Calculated properties

## AlInN2 (space group #123)
r2SCAN+D3(BJ) results
volume per atom: 10.6 A^3/atom

## TaMo2SnSe3S5 (space group P3m1)
PBE+D3(BJ) results
volume per atom: 19.7 A^3/atom

## NaSbSe2 (space group Fd-3m)
MACE-MPA-0 (machine-learned potential) results
volume per atom: 26.4 A^3/atom

## TiSn3O8 (space group P3m1)
SevenNet-l3i5 (machine-learned potential) results
volume per atom: 28.5 A^3/atom

## zinc-blende AlP
GFN1-xTB (tight binding) results
volume per atom: 21.5 A^3/atom

## InGaP2 (space group #31)
PBE+D3(BJ) results
volume per atom: 22.7 A^3/atom

## GeSiO4 (space group #65)
MACE-MPA-0 (machine-learned potential) results
volume per atom: 8.9 A^3/atom

## TiSnGeSiO8 (space group #1)
MACE-MPA-0 (machine-learned potential) results
volume per atom: 19.0 A^3/atom

## AgAlTe2 (space group #166)
PET-OMAD-S (machine-learned potential) results
volume per atom: 23.8 A^3/atom
measured: AgAlTe2 (I-42d): volume 29.31 Å³/atom (diffraction)

## La2LuScO6 (space group #156)
SevenNet-0 (machine-learned potential) results
volume per atom: 14.5 A^3/atom

## Hf2CrN3 (space group #69)
DFT-PBE results
volume per atom: 11.0 A^3/atom

## HfZrS4 (space group #10)
r2SCAN+D3(BJ)-ATM results
volume per atom: 22.7 A^3/atom

## SnSTe (space group #156)
rev-vdW-DF2 results
volume per atom: 27.0 A^3/atom

## Zn2SeS (space group #115)
PET-OMat-S+D3(BJ) (machine-learned potential) results
volume per atom: 21.0 A^3/atom

## In6Al2SbAs7 (space group Amm2)
MACE-MPA-0 (machine-learned potential) results
volume per atom: 28.7 A^3/atom

## Pt2Pd3 (space group #71)
DFT-PBEsol results
volume per atom: 14.6 A^3/atom